Task: estimate the DFT-PBEsol result for InScSe3 (P63/mmc) (remark: doubtful: the gap is so narrow that the bands may be crossed or inverted).
Answer: computed electronic band gap 0.11 eV

Q: What does r2SCAN+rVV10 give for Cu2MgO3 (P4mm) (P = 3 GPa)?
A: The computed electronic band gap is 0.00 eV.
In the lab, Cu2MgO3 (Pmmn) at ambient pressure shows a band gap of 1.0 eV.

Task: estimate the revPBE result for Ba2HgSnH8 (P4mm).
Answer: computed electronic band gap 0.00 eV

Q: What does HSE06@PBE give for LaAgOS (lanthanum silver oxysulfide) (P3m1)?
A: The computed electronic band gap is 1.32 eV.

Task: estimate the PBE0@PBE result for ordered Ge0.5Si2.5N4 (R-3m).
Answer: computed electronic band gap 4.48 eV

Q: What does DFT-r2SCAN give for AuIn2Ag (Cmmm)?
A: The computed electronic band gap is 0.00 eV.

Task: estimate the PBE+D3(BJ) result for BiSbTe3 (P2/m) (+1% uniaxial strain parallel to [010]) (remark: doubtful: the gap is so narrow that the bands may be crossed or inverted).
Answer: computed electronic band gap 0.12 eV

Task: estimate the DFT-PBEsol result for anatase (titanium(IV) oxide) (ε_biax = -3% in the (110) plane).
Answer: computed electronic band gap 1.93 eV
When unstrained TiO2 (anatase, I41/amd) is measured, the band gap is 3.2 eV (bulk value).

Task: estimate the DFT (LDA) result for 3C-SiC (F-43m) (at 2.5 GPa).
Answer: computed electronic band gap 1.35 eV
Experimentally, SiC (β, sphalerite, F-43m) at ambient pressure has a band gap of 2.3 eV (298 K).

Q: What does DFT-PBE give for Ta2TiZrSi4 (Pmm2)?
A: The computed electronic band gap is 0.00 eV.

Q: What does HSE06@PBE give for Pb2Sr2O3S (Fmm2) (ε_biax = -1.6% in the (001) plane)?
A: The computed electronic band gap is 1.55 eV.

Q: What does GW (G₀W₀@PBE) give for Y2PF3 (Cmmm) (P = 6 GPa)?
A: The computed electronic band gap is 2.42 eV.

Task: estimate the r2SCAN+rVV10 result for ZrHf2CN2 (C2) (ε_biax = +2.4% in the (001) plane).
Answer: computed electronic band gap 0.00 eV

Task: estimate the DFT-PBEsol result for ordered WS1.5Se0.5 (P3m1) (ε_biax = +0.5% in the (0001) plane).
Answer: computed electronic band gap 0.77 eV

Q: What does DFT-PBEsol give for HfZrS4 (Pmmn)?
A: The computed electronic band gap is 0.66 eV.

Q: What does DFT-PBEsol give for Ru4Mo3Ti (Cmmm) (cell parameters taken from TiNb3Ru4)?
A: The computed electronic band gap is 0.00 eV.

Q: What does DFT-r2SCAN give for GaIn3Se3S (P3m1) (ε_biax = -2.4% in the (0001) plane)?
A: The computed electronic band gap is 1.35 eV.

Q: What does DFT-r2SCAN give for cubic perovskite strontium zirconium trioxide?
A: The computed electronic band gap is 3.90 eV.

Task: estimate the WC result for zincblende Si0.5Ge0.5.
Answer: computed electronic band gap 0.50 eV
Measurements on Si0.5Ge0.5 (alloy, amorphous) find an optical gap of 1.45 eV (film, hydrogenated a-Si,Ge:H, about 50 at.% Ge, glow discharge, Tauc plot).

Q: What does PW91 give for HgGeBi2 (P3m1)?
A: The computed electronic band gap is 0.00 eV.

Task: estimate the PBE+D3(BJ) result for MoWP2Cl2 (P-6m2) (P = 6 GPa).
Answer: computed electronic band gap 0.00 eV

Task: estimate the PBEsol+D3(BJ) result for Al2NP (R3m) (ε_biax = -1.5% in the (0001) plane).
Answer: computed electronic band gap 0.00 eV

Task: estimate the GW (G₀W₀@PBE) result for Ge3SiO8 (P2/m) (+1.6% biaxial strain in the (010) plane).
Answer: computed electronic band gap 4.09 eV

Task: estimate the r2SCAN+rVV10 result for Ni3O4 (Fd-3m) (at 8 GPa).
Answer: computed electronic band gap 0.00 eV

Q: What does PBE0@PBE give for SnMgO2 (P21/m) (-0.5% biaxial strain in the (001) plane)?
A: The computed electronic band gap is 3.25 eV.

Task: estimate the HSE06@PBE result for anti-Ruddlesden-Popper Sr4Sb2O (I4/mmm).
Answer: computed electronic band gap 1.62 eV

Q: What does DFT-PBEsol give for Pb2CdTe3 (C2/m) (cell parameters taken from CdHg2Te3)?
A: The computed electronic band gap is 0.00 eV.

Task: estimate the DFT-HSE06 result for Ti3SiO8 (P2/m).
Answer: computed electronic band gap 3.09 eV

Task: estimate the HSE06@PBE result for CdNaHBr2 (Pmmm).
Answer: computed electronic band gap 2.53 eV

Task: estimate the PBE0@PBE result for Ga6ZnSiN8 (Pm) (P = 6 GPa).
Answer: computed electronic band gap 4.06 eV

Q: What does DFT-PBEsol give for Pb3Y (Pm-3m)?
A: The computed electronic band gap is 0.00 eV.
Experimentally, it has a band gap of 0 eV (L1_2, a metal, no gap).

Task: estimate the WC result for LaTaO4 (lanthanum orthotantalate) (P-4m2).
Answer: computed electronic band gap 2.02 eV